DFT-r2SCAN run on Al3CuPd [Cmc21] finished: field gradient Vzz (Pd) = 0.67 ×10²¹ V/m², field gradient's asymmetry (Pd) = 0.87, quadrupole coupling size (Pd) = 10.7 MHz, highest NQR line (Pd) = 2.88 MHz, field gradient Vzz (Cu) = 0.73 ×10²¹ V/m², field gradient's asymmetry (Cu) = 0.21
DFT-r2SCAN run on Cs2W3O12Te [P63] finished: field gradient Vzz (W) = 14.8 ×10²¹ V/m², field gradient's asymmetry (W) = 0.33, field gradient Vzz (Te) = -49.7 ×10²¹ V/m², field gradient's asymmetry (Te) = 0.00
DFT-r2SCAN run on Rb3NaIrO4 [C2/c] finished: field gradient Vzz (Na) = -3.01 ×10²¹ V/m², field gradient's asymmetry (Na) = 0.90, quadrupole coupling size (Na) = 7.57 MHz, highest NQR line (Na) = 4.27 MHz
DFT-r2SCAN run on Co8Nb3Hf [R3m] finished: field gradient Vzz (Hf) = 0.16 ×10²¹ V/m², field gradient's asymmetry (Hf) = 0.00, quadrupole coupling size (Hf) = 13.2 MHz, highest NQR line (Hf) = 2.83 MHz
DFT-r2SCAN run on CePd5Al2 [I4/mmm] finished: field gradient Vzz (Al) = -0.47 ×10²¹ V/m², field gradient's asymmetry (Al) = 0.01, quadrupole coupling size (Al) = 1.67 MHz, highest NQR line (Al) = 0.502 MHz
r²SCAN+rVV10 run on Zr2Y3Sb3 [P63/mcm] finished: field gradient Vzz (Sb) = 6.22 ×10²¹ V/m², field gradient's asymmetry (Sb) = 0.56, quadrupole coupling size (Sb) = 81.6 MHz, highest NQR line (Sb) = 23.2 MHz
DFT-r2SCAN run on MgSO4 [Pnma] finished: field gradient Vzz (Mg) = 2.24 ×10²¹ V/m², field gradient's asymmetry (Mg) = 0.98, quadrupole coupling size (Mg) = 10.8 MHz, highest NQR line (Mg) = 2.86 MHz, field gradient Vzz (S) = 0.93 ×10²¹ V/m², field gradient's asymmetry (S) = 0.41 [observed: MgSO4 (Cmcm): field gradient asymmetry 0.91 (for S, by solid-state NMR)]
r²SCAN+rVV10 run on VNiTe2 [Pmna] finished: field gradient Vzz (Ni) = -0.61 ×10²¹ V/m², field gradient's asymmetry (Ni) = 0.55, quadrupole coupling size (Ni) = 2.38 MHz, highest NQR line (Ni) = 1.25 MHz, field gradient Vzz (V) = -2.36 ×10²¹ V/m², field gradient's asymmetry (V) = 0.35
r²SCAN+U run on Ni2Mn3WP6O24 [P1] finished: field gradient Vzz (W) = -4.57 ×10²¹ V/m², field gradient's asymmetry (W) = 0.64
r²SCAN+rVV10 run on Ga2Fe2S5 [P-3m1] finished: field gradient Vzz (Fe) = -14.3 ×10²¹ V/m², field gradient's asymmetry (Fe) = 0.39, field gradient Vzz (Ga) = -6.23 ×10²¹ V/m², field gradient's asymmetry (Ga) = 0.03, quadrupole coupling size (Ga) = 25.8 MHz, highest NQR line (Ga) = 12.9 MHz
DFT-r2SCAN run on Os3Sr2B5 [C2] finished: field gradient Vzz (Sr) = -8.80 ×10²¹ V/m², field gradient's asymmetry (Sr) = 0.28, quadrupole coupling size (Sr) = 64.9 MHz, highest NQR line (Sr) = 10.7 MHz
r²SCAN+rVV10 run on Cs2GeTe3 [C2/m] finished: field gradient Vzz (Ge) = -6.97 ×10²¹ V/m², field gradient's asymmetry (Ge) = 0.75, quadrupole coupling size (Ge) = 33.0 MHz, highest NQR line (Ge) = 5.25 MHz
DFT-r2SCAN run on Ba2SrReO6 [R-3] finished: field gradient Vzz (O) = 1.51 ×10²¹ V/m², field gradient's asymmetry (O) = 0.88, quadrupole coupling size (O) = 0.932 MHz, highest NQR line (O) = 0.251 MHz
r²SCAN+U run on LiNbO3-type ScFeO3 finished: field gradient Vzz (Fe) = 2.02 ×10²¹ V/m², field gradient's asymmetry (Fe) = 0.00, field gradient Vzz (Sc) = 2.18 ×10²¹ V/m², field gradient's asymmetry (Sc) = 0.00, quadrupole coupling size (Sc) = 11.6 MHz, highest NQR line (Sc) = 2.49 MHz
DFT-r2SCAN run on La6CoRhPt2 [R3] finished: field gradient Vzz (Co) = -1.09 ×10²¹ V/m², field gradient's asymmetry (Co) = 0.00, quadrupole coupling size (Co) = 11.0 MHz, highest NQR line (Co) = 2.36 MHz, field gradient Vzz (Rh) = -4.02 ×10²¹ V/m², field gradient's asymmetry (Rh) = 0.00
r²SCAN+U run on Fe4Cu2CaBa4F28 [C2] finished: field gradient Vzz (Ca) = 1.90 ×10²¹ V/m², field gradient's asymmetry (Ca) = 0.78, quadrupole coupling size (Ca) = 1.87 MHz, highest NQR line (Ca) = 0.375 MHz, field gradient Vzz (Cu) = -13.7 ×10²¹ V/m², field gradient's asymmetry (Cu) = 0.42
DFT-r2SCAN run on TlGeClF6 [P1] finished: field gradient Vzz (Tl) = -14.5 ×10²¹ V/m², field gradient's asymmetry (Tl) = 0.73, field gradient Vzz (Ge) = -5.96 ×10²¹ V/m², field gradient's asymmetry (Ge) = 0.40, quadrupole coupling size (Ge) = 28.2 MHz, highest NQR line (Ge) = 4.65 MHz
r²SCAN+rVV10 run on Sn2RbBrCl4 [I4/mcm] finished: field gradient Vzz (Rb) = 0.32 ×10²¹ V/m², field gradient's asymmetry (Rb) = 0.00, quadrupole coupling size (Rb) = 1.04 MHz, highest NQR line (Rb) = 0.519 MHz, field gradient Vzz (Sn) = 12.9 ×10²¹ V/m², field gradient's asymmetry (Sn) = 0.95
DFT-r2SCAN run on Re2Lu5C7 [Cmmm] finished: field gradient Vzz (Re) = -43.7 ×10²¹ V/m², field gradient's asymmetry (Re) = 0.70, quadrupole coupling size (Re) = 2049 MHz, highest NQR line (Re) = 569 MHz
DFT-r2SCAN run on indium metal [Fmmm] finished: field gradient Vzz (In) = 1.92 ×10²¹ V/m², field gradient's asymmetry (In) = 0.10, quadrupole coupling size (In) = 35.8 MHz, highest NQR line (In) = 5.96 MHz [observed: In (I4/mmm): quadrupole coupling 45.24 MHz (for In, for ¹¹⁵In, at 4.2 K, by nuclear quadrupole resonance, on a polycrystal)]
r²SCAN+rVV10 run on Be2LiRbCl6 [R-3] finished: field gradient Vzz (Rb) = -1.05 ×10²¹ V/m², field gradient's asymmetry (Rb) = 0.00, quadrupole coupling size (Rb) = 3.37 MHz, highest NQR line (Rb) = 1.69 MHz, field gradient Vzz (Li) = 0.011 ×10²¹ V/m², field gradient's asymmetry (Li) = 0.00
DFT-r2SCAN run on Ga3Nb2Sc4C3 [C2/c] finished: field gradient Vzz (Nb) = 2.77 ×10²¹ V/m², field gradient's asymmetry (Nb) = 0.32, quadrupole coupling size (Nb) = 21.4 MHz, highest NQR line (Nb) = 3.54 MHz
DFT-r2SCAN run on TaTiScO6 [P42nm] finished: field gradient Vzz (Sc) = 2.22 ×10²¹ V/m², field gradient's asymmetry (Sc) = 0.05, quadrupole coupling size (Sc) = 11.8 MHz, highest NQR line (Sc) = 2.53 MHz, field gradient Vzz (Ti) = -1.84 ×10²¹ V/m², field gradient's asymmetry (Ti) = 0.00
DFT-r2SCAN run on KLiGa2H8 [R-3] finished: field gradient Vzz (K) = 0.94 ×10²¹ V/m², field gradient's asymmetry (K) = 0.00, quadrupole coupling size (K) = 1.37 MHz, highest NQR line (K) = 0.686 MHz, field gradient Vzz (Li) = -0.011 ×10²¹ V/m², field gradient's asymmetry (Li) = 0.00